Benchmark for RbAu(SeO4)2 (C2/m)

Volume: calculated: optB86b-vdW 15.66 Å³/atom; r2SCAN+rVV10 15.07 Å³/atom; DFT (r2SCAN) 15.83 Å³/atom | lab: 15.55 Å³/atom (diffraction)